Computed values

WTiC2 [P-4m2] was studied in r²SCAN, where its atomic volume equals 12.9 Å³/atom.

Within DFT-LDA, B1 potassium hydride is found to have an atomic volume of 20.1 Å³/atom. Experiment gives it a volume of 23.15 Å³/atom (diffraction).

L12 ScPt3 (+1.5% [001] uniaxial strain) was studied in GGA-PBEsol, where its atomic volume equals 15.5 Å³/atom. As measured, unstrained ScPt3 (Pm-3m) has a volume of 15.45 Å³/atom (diffraction).

Within vdW-DF-cx, HfPtSi [F-43m, cubic] (-1.5% (111) biaxial strain) is found to have an atomic volume of 18.3 Å³/atom. Experiment gives unstrained HfPtSi (Pnma) a volume of 15.91 Å³/atom (diffraction).

SrAlGeH [P3m1, trigonal] was studied in revPBE, where its atomic volume equals 20.4 Å³/atom.

Within r²SCAN+SOC, zinc blende SiGe [F-43m, cubic] is found to have an atomic volume of 21.4 Å³/atom.

Within PET-OMAD-S (machine-learned potential), YPbS2 [P4/mmm] is found to have an atomic volume of 23.0 Å³/atom.

In [I4/mmm] (+1.2% uniaxial strain along [100]) was studied in PBE+D3, where its atomic volume equals 26.6 Å³/atom. In the lab, unstrained In (I4/mmm) shows a volume of 25.49 Å³/atom (diffraction).

Within PET-MAD-S 1.6 (machine-learned potential), 3R-silver indium oxide is found to have an atomic volume of 14.7 Å³/atom. In experiments on it, the volume is 14.63 Å³/atom (diffraction).

TaN [P-62m] was studied in GGA-PBEsol, where its atomic volume equals 11.2 Å³/atom. Experimentally, it has a volume of 11.34 Å³/atom (diffraction).

AgCuAl [F-43m, cubic] was studied in PET-OMat-S (machine-learned potential), where its atomic volume equals 17.3 Å³/atom.

GeC [R-3m] (-2.4% biaxial strain in the (0001) plane) was studied in GGA-PBEsol, where its atomic volume equals 11.7 Å³/atom.

Within GGA-PBE, InAl2As3 [P3m1, trigonal] is found to have an atomic volume of 25.4 Å³/atom.

Within SCC-DFTB (tight binding), hcp silver [P63/mmc, hexagonal] (relaxed from hcp) is found to have an atomic volume of 19.3 Å³/atom. In the lab, it shows a volume of 17.81 Å³/atom (diffraction).

CdAu3 [Pm-3m] was studied in LAK, where its atomic volume equals 19.8 Å³/atom. As measured, CdAu3 (P4/mmm) has a volume of 17.46 Å³/atom (diffraction).

NbCo2Al [P4/mmm] was studied in DFT-LDA, where its atomic volume equals 12.1 Å³/atom.

bcc vanadium (+1% (001) biaxial strain) was studied in MEAM (force field), where its atomic volume equals 14.1 Å³/atom. Measurements on unstrained V (Im-3m) find a volume of 13.83 Å³/atom (298 K, diffraction).

Within GGA-PBE, beta-lutetium borate is found to have an atomic volume of 11.6 Å³/atom. As measured, it has a volume of 11.31 Å³/atom (diffraction).

PtAu [R-3m] was studied in r²SCAN, where its atomic volume equals 16.3 Å³/atom.

CaMg2SbAs [P3m1, trigonal] (3/3 superlattice) was studied in PET-OMAD-S (machine-learned potential), where its atomic volume equals 25.3 Å³/atom.

Within PET-OMAD-S (machine-learned potential), Sc2BiSb [P4/mmm, tetragonal] is found to have an atomic volume of 25.3 Å³/atom.

A15 Mo3Ge [Pm-3n] was studied in DFT-LDA, where its atomic volume equals 14.6 Å³/atom.

NiSi2 (nickel disilicide) [Fm-3m, cubic] was studied in r²SCAN, where its atomic volume equals 13.0 Å³/atom. Experimentally, it has a volume of 13.17 Å³/atom (diffraction).

Within PET-MAD-S 1.6 (machine-learned potential), O3-NaRhO2 [R-3m, rhombohedral] (+2% (0001) biaxial strain) is found to have an atomic volume of 10.8 Å³/atom. As measured, unstrained NaRhO2 (R-3m) has a volume of 10.75 Å³/atom (diffraction).